Calculated properties

Q: What does r2SCAN give for the (102) surface of Hf2TiO6 [P21/c]?
A: The surface energy per unit area is 1.34 J/m2.

Task: estimate the HSE06 result for ordered In$_{0.5}$Al$_{0.5}$P [#8].
Answer: theoretical energy band gap 2.33 eV
As measured, In0.5Al0.5P (alloy, F-43m) has a smallest direct gap of 2.69 eV (film, 5 K).

Task: estimate the PBEsol result for Nb1 Ni6 Si1 [#221].
Answer: B$_{0}$ 234 GPa

Task: estimate the r2SCAN result for Cu1 O6 Y1 Zr2 [#166].
Answer: crystallographic density D$_{x}$ 5.53 g/cm^3, E$_{compound}$ − E$_{competing}$ phases 98 meV/atom and cohesive energy 6.85 eV per atom

Q: What does HSE06 give for Cu3 Ga3 P8 S4 Si5 [#1]?
A: The theoretical lowest direct bandgap is 2.09 eV, the crystallographic density D$_{x}$ is 3.49 g/cm^3 and the E$_{compound}$ − E$_{competing}$ phases is 16 meV/atom.

Q: What does r2SCAN give for Co2 Cr3 O12 [#148]?
A: The volume is 13.1 Å³/atom.

Q: What does r2SCAN give for Al1 B1 Mg1 O4 [#62]?
A: The theoretical energy band gap is 7.20 eV.

Q: What does r2SCAN give for wolframite-type magnesium molybdate [#13]?
A: The net magnetic moment μ is 0.00 μ_B/atom.

Task: estimate the r2SCAN result for the (001) face of La8 Mo1 O32 Pd1 Ta6 [#1].
Answer: surface energy per unit area 1.01 J/m2

Task: estimate the r²SCAN+rVV10 result for AlSbO4 [Pnc2].
Answer: net magnetic moment μ 0.00 μ_B/atom

Task: estimate the r²SCAN+rVV10 result for Pb1 S6 Zn5 [#12].
Answer: B$_{0}$ 64 GPa

Q: What does r²SCAN+rVV10 give for O12 Pb3 Ti1 Zr2 [#7]?
A: The crystallographic density D$_{x}$ is 7.70 g/cm^3, the E$_{compound}$ − E$_{competing}$ phases is 32 meV/atom and the cohesive energy is 5.67 eV per atom.